Compound, Symmetry, System, measured, Method, Remark, Result
1T-titanium(IV) selenide, -, at 3 gigapascals, -, PBE+D3(BJ), -, electronic DOS in a window of about ±0.2 eV centered on the Fermi energy 0.316 states/eV per atom; mean carrier speed at the Fermi energy 4.591 10⁵ m/s
anti-Th3P4-type La4Sb3, -, -, volume = 31.89 Å³/atom (diffraction), PET-OMAD-S (machine-learned potential), -, V/N 31.6 Å3/atom
Y4PTe3, "Pm-3m, No. 221", -, -, optB88-vdW, doubtful, electronic DOS in a window of about ±0.2 eV centered on the Fermi energy 0.553 states/eV per atom
Hf3S3Te2Se, "P31m, No. 157", +1% [11-20] uniaxial strain, -, PBE+D3(BJ), -, V/N 24.8 Å3/atom
SnNiCu2, "Amm2, No. 38", +0.75% [100] uniaxial strain, -, PBEsol, -, maximum distance from Cu to its first-shell neighbors 2.905 Å; average transverse strain -0.252 %
GaScO3, "P63cm, No. 185", -, -, PBEsol, -, Voigt–Reuss–Hill shear modulus 86.73 GPa; modulus of elasticity (Hill average) 225.9 GPa; C11 279.4 GPa; C12 143.7 GPa; C13 137.3 GPa; C33 323.4 GPa
Zn2CdS3, "P3m1, No. 156", -, -, PBE0, -, theoretical E_g 3.12 eV
NbN, Fm-3m, -, volume = 10.52 Å³/atom (diffraction), r²SCAN, -, V/N 10.7 Å3/atom
NbMo2VS8, P-6m2, -, -, r²SCAN, -, magnetic moment 0.08 μ_B/atom
palladium monoselenide, "Fm-3m, No. 225", -, PdSe (P42/m): density = 7.8 g/cm³, r²SCAN, -, density ρ 8.489 g/cm3; mean nearest-neighbour distance 2.627 Å; a-axis lattice constant 5.254 Å; d_min(Pd–any atom) 2.627 Å
LaScO3, R-3c, at 4 GPa, LaScO3 (Pnma) at ambient pressure: band gap = 6.0 eV (onset of optical conductivity), GW (G0W0 from PBE), -, theoretical E_g 6.15 eV
face-centered cubic copper, -, -, "shear modulus = 48.3 GPa (293 K, 99.9% purity), Young's modulus = 129.8 GPa (298 K, OFHC grade), C11 = 168.4 GPa (single crystal, 300 K, adiabatic), C12 = 121 GPa (fcc, single crystal), C44 = 75.3 GPa", EAM (force field), -, Voigt–Reuss–Hill shear modulus 47.97 GPa; modulus of elasticity (Hill average) 128.9 GPa; C11 170.0 GPa; C12 121.8 GPa; C44 75.82 GPa